LDA+SOC predicts that ordered ZrAuAl0.25Ga0.75 [P-43m] (+1% uniaxial deformation along [001]) has an average volume per atom of 19.7 Å³ per atom. rev-vdW-DF2 predicts that TaIr3O8 (tantalum iridium oxide) [R-3] has an electronic density of states near the Fermi level (within about 0.4 eV) of 0.420 states/eV per atom. HSE06+D3(BJ) gives TiSb4 (titanium antimonide) [Ibam] an electronic density of states near the Fermi level (within about 0.4 eV) of 0.401 states/eV per atom and a frequency of the highest optical mode at Γ in the computed cell of 322.6 cm⁻¹. DFT-r2SCAN predicts that InAl3BAs5 [R3m] (+2.25% shear strain between [11-20] and [1-100]) has an avg. NN distance rNN of 2.362 Å, a smallest first-neighbour distance of arsenic of 2.079 Å and a d_max from As to its first coordination shell of 2.616 Å. DFT-PBEsol gives ordered ZrTaSi0.25Ge0.75 [Pm] an elastic Debye temperature θD of 381.2 K. DFT-PBEsol predicts that Ca5CrNi2O8 (calcium chromium nickel oxide) [P4/mmm] has an electronic density of states near the Fermi level (within about 0.4 eV) of 0.380 states/eV per atom, a near-EF spin polarization of -11.60 %, a modulus of rigidity (Hill average) of 67.44 GPa, an aggregate Young's modulus Y (VRH) of 173.4 GPa, a stiffness matrix element C11 of 252.7 GPa and a stiffness matrix element C12 of 74.09 GPa. PBE0 predicts that ScInGaAlAs4 [Pm] (at 2 GPa) has a computed Eg of 2.16 eV. DFT-PBEsol predicts that ordered Ga0.5Al0.5As0.25Sb0.75 [Fmm2] (Amm2 configuration) (remark: doubtful: the gap is so narrow that the bands may be inverted) has a CBM effective mass of 0.11 mₑ. optB86b-vdW predicts that InP (indium phosphide) (+4.5% shear, axes [001] and [110]) has a CBM effective mass of 0.04 mₑ. Measurements on unstrained InP (F-43m) find an electron mass of 0.079 m_e (band edge). TM predicts that KTiCl3 [P63/mmc] (remark: doubtful) has a net spin moment of 0.23 Bohr magnetons per atom. MACE-MPA-0 (machine-learned potential) gives Mg2ScO4 [I4/mmm] a lowest optical phonon frequency at Γ (imaginary shown as negative) of -229.7 cm⁻¹. PET-OMat-S (machine-learned potential) predicts that PdTe (palladium telluride) [Fm-3m] ((001) in-plane biaxial strain of +0.5%) has an average volume per atom of 22.0 Å³ per atom. As measured, unstrained PdTe (P63/mmc) has a volume of 21.17 Å³/atom (diffraction). DFT-HSE06 gives TaNbCo3Cu intermetallic [R3m] (remark: doubtful: a missing or small moment may come from starting with too little spin, or none) an average volume per atom of 12.6 Å³ per atom. SevenNet-0 (machine-learned potential) gives ordered CuSn0.5Si0.5H6 [P-1] a compression modulus of 45 GPa. DFT-PBEsol predicts that HfZrSi2C4 [P3m1] has a computed minimum direct energy gap of 0.808 eV. DFT-r2SCAN predicts that SnGe5 (tin germanide) [P2_1/m] ((001) in-plane biaxial strain of +1%) has a d_max from Sn to its first coordination shell of 2.645 Å and an ε⊥ (normal to the (001) plane) of -0.489 %. rVV10 gives ordered SnTe0.25S1.75 [P3m1] ((0001) in-plane biaxial strain of +1.5%) an average volume per atom of 25.3 Å³ per atom. rVV10 predicts that CS2 [Pnma] has an average volume per atom of 25.0 Å³ per atom. DFT-PBEsol gives IrAgNi2Al4 [R-3m] a stiffness matrix element C33 of 282.4 GPa, a stiffness matrix element C44 of 54.02 GPa, a polycrystalline Poisson's ratio ν (Hill average) of 0.337, a longitudinal wave velocity of the polycrystalline aggregate of 5.521 km/s, an isotropic aggregate VS of 2.741 km/s and an elastic Debye temperature θD of 387.4 K. DFT-r2SCAN predicts that Y4HfNi5 intermetallic [P4/mmm] has a computed Eg of 0.00 eV. DFT-PBEsol predicts that LaTaN2O [Fmmm] ((100) in-plane biaxial strain of +0.5%) has an average volume per atom of 13.0 Å³ per atom. DFT-r2SCAN predicts that NbTe4 (niobium telluride) [P4/mcc] (uniaxial [001] strain of +2.25%, laterally clamped) has a strain energy of 4.189 meV per atom and a uniaxial tensile stress (negative in compression) of 1.983 GPa. DFT-HSE06 gives ZnGaAlSe2TeS [P1] a computed minimum direct energy gap of 2.434 eV. SevenNet-0 (machine-learned potential) predicts that PdNi5 intermetallic [P-62m] has a compression modulus of 208 GPa. DFT-PBEsol gives NbRhAuZn intermetallic [I-4m2] a formation energy from the elements of -0.25 eV atom⁻¹. SevenNet-l3i5 (machine-learned potential) gives Na2PbZn2S4 (sodium lead zinc sulfide) [C2/m] (remark: without LO-TO splitting) a highest phonon wavenumber at q = 0 (without LO–TO splitting) of 308 cm⁻¹. DFT-PBEsol predicts that YAlGeO5 [Pbam] (+1.12% shear strain between [100] and [001]) has a computed minimum direct energy gap of 4.012 eV. DFT-r2SCAN predicts that AlB2-type HfB2 [P6/mmm] (remark: without LO-TO splitting) has a highest phonon wavenumber at q = 0 (without LO–TO splitting) of 816 cm⁻¹. r²SCAN+D3(BJ) predicts that C8H8Br4 [P2_1/c] has an average volume per atom of 13.1 Å³ per atom. Experimentally, it has a volume of 13.40 Å³/atom (173 K, diffraction). MACE-MPA-0+D3(BJ) (machine-learned potential) predicts that ordered PbCdS1.5Se0.5 [R3m] has a modulus of rigidity (Hill average) of 24.82 GPa, an aggregate Young's modulus Y (VRH) of 66.10 GPa, a stiffness matrix element C11 of 92.62 GPa, a stiffness matrix element C12 of 48.38 GPa, a stiffness matrix element C13 of 52.55 GPa and a stiffness matrix element C33 of 96.47 GPa. revTPSS predicts that TiSi3O8 [P2/m] (+1% biaxial strain in the (001) plane) has an average volume per atom of 8.7 Å³ per atom. WC gives ordered BaSe0.5Te0.5 [P4/nmm] a computed Eg of 1.18 eV.